Simulation summary

Task: estimate the SevenNet-l3i5 (machine-learned potential) result for O_i^{×} in ZrTiSi4 (space group P2/c) (relative to the pure elements, supercell of 36 atoms).
Answer: defect formation energy -0.74 eV

Task: estimate the DFT (PBEsol) result for a (110)-oriented surface of thortveitite-type indium germanate (slab thickness = 10.5 Å).
Answer: theoretical smallest direct gap 1.879 eV
Experimentally, bulk In2Ge2O7 (C2/m) has a band gap of 4.43 eV.

Task: estimate the DFT (PBEsol) result for Si2CGe (space group Cm).
Answer: lattice constant a 12.79 Å, lattice constant b 3.380 Å and lattice constant c 8.606 Å

Task: estimate the DFT (r2SCAN) result for AlGaN2 (space group Pmn21).
Answer: volume 10.9 Å³ per atom

Q: What does DFT (PBE) give for Vac_Pt^{×} in Fe6PtNi (space group Fm-3m) (relative to the pure elements, supercell of 32 atoms)?
A: The defect formation energy is 2.74 eV.

Q: What does DFT (PBEsol) give for a neutral Ca vacancy in CaPd3O4 (space group Pm-3n) (32-atom cell, from the pure elements)?
A: The defect formation energy is 6.34 eV.

Task: estimate the revTPSS result for MgCd3O4 (space group Pm-3m).
Answer: density of states within about 0.4 eV of the Fermi level 0.028 states/eV per atom

Q: What does vdW-DF2 give for a (101)-oriented surface of dinickel boride (Ni2B) (space group I4/mcm) (slab thickness = 4.8 Å)?
A: The density of states within about 0.2 eV of the Fermi level is 0.504 states/eV per atom.

Q: What does revPBE give for P_Sn (site 1 of 2) in tin (Sn) (space group P63/mmc) (3.12% P-doped)?
A: The density of states within about 0.4 eV of the Fermi level is 0.169 states/eV per atom.

Q: What does PET-OMat-S (machine-learned potential) give for ZrTiO4 (space group Pc)?
A: The volume is 11.2 Å³ per atom.

Task: estimate the PET-MAD-S 1.6 (machine-learned potential) result for cubic cadmium fluoride.
Answer: volume 13.0 Å³ per atom
As measured, it has a volume of 13.03 Å³/atom (diffraction).

Task: estimate the DFT (r2SCAN) result for the (0001) surface of geikielite (MgTiO3) (space group R-3) (4.7 Å film).
Answer: electron affinity 1.73 eV